Calculated properties

| Compound | Space group | System | measured | Functional | Remark | Result |
|---|---|---|---|---|---|---|
| Ge1 Si7 | Pmn21, no. 31 | substitutional tin impurity at the germanium site (Sn_Ge), 1 out of 4 | - | DFT-HSE06 | - | calculated widest band gap in the vicinity of the Fermi level 0.917 eV; calculated gap between the highest occupied and lowest unoccupied levels 0.917 eV |
| (010) Al1 In5 surface | Cmmm, no. 65 | 13.2 Å thin film | - | BEEF-vdW | doubtful: it includes the strain energy of another functional's geometry | surface energy σ 0.3 J/m2 |
| B1 Ba1 F3 O1 | P21/c, no. 14 | substitutional sulfur impurity at the fluorine site (S_F) (site 1 of 3), 1 out of 24 | - | OFR2 | - | M_tot per cell 1 μ_B; maximum spin magnetic moment on a single atom 0.517 μ_B |
| Ge2 S1 Se1 | P3m1, no. 156 | neutral sulfur antisite on the selenium site (S_Se) (site 1 of 3), simulation box of 48 atoms | undoped Ge2 S1 Se1 (alloy, Pnma): band gap = 1.28 eV (optical absorption) | DFT-r2SCAN | - | calculated widest band gap in the vicinity of the Fermi level 0.261 eV; calculated gap between the highest occupied and lowest unoccupied levels 0.261 eV |
| TiAl2 | Pmmn | (001) surface, 8.4 Å film | - | DFT-PBEsol | - | work function 4.6 eV |
| Cd2 Se1 Te1 | P4/nmm, no. 129 | - | - | SCAN+rVV10 | - | electronic DOS in a window of about ±0.2 eV centered on the Fermi energy 0.246 states/eV per atom |
| (010) Cu2 Ni1 Rh1 surface | C2/m, no. 12 | 7.7 Å thin film | - | DFT-HSE06 | doubtful | work function 4.3 eV |
| Mg4 Pb4 S7 Se1 | C2/m, no. 12 | neutral magnesium monovacancy (V_Mg) (next to 5 S and 1 Se), 32-site supercell, all Δμ = 0 relative to the elemental phases | - | DFT-HSE06 | doubtful: it includes the strain energy of another functional's geometry | defect formation energy 4.7 eV |
| C6 Cr1 Ti3 V2 | C2/m, no. 12 | substitutional scandium impurity at the titanium site (Sc_Ti) (site 1 of 2), 1 out of 6 | - | DFT-PBEsol | - | length of lattice vector a 15.41 angstrom; unit-cell parameter b 2.967 angstrom; lattice parameter c 5.172 angstrom; average distance from the dopant site to its 6 nearest neighbors 2.188 angstrom; volumetric strain based on volume per atom 1.536 % |
| As4 Ca4 Cs1 K1 Rb2 | I4mm, no. 107 | - | - | DFT-HSE06 | - | E_onset (α = 10 μm⁻¹) 2.860 eV; reflectivity R(λ = 589 nm) 20.67 %; RI at 589 nm 2.667; extinction coefficient κ (λ = 589 nm) 0.001; RI at 193 nm 1.029; extinction coefficient κ (λ = 193 nm) 1.317 |
| Ag1 Te8 V4 | F-43m, no. 216 | - | - | DFT-PBEsol | - | mean atomic volume 25 A^3/atom |
| 1T-CrTe2 | P-3m1 | neutral H interstitial, 27-atom cell | - | rev-vdW-DF2 | doubtful | M_tot per cell 21.96 μ_B |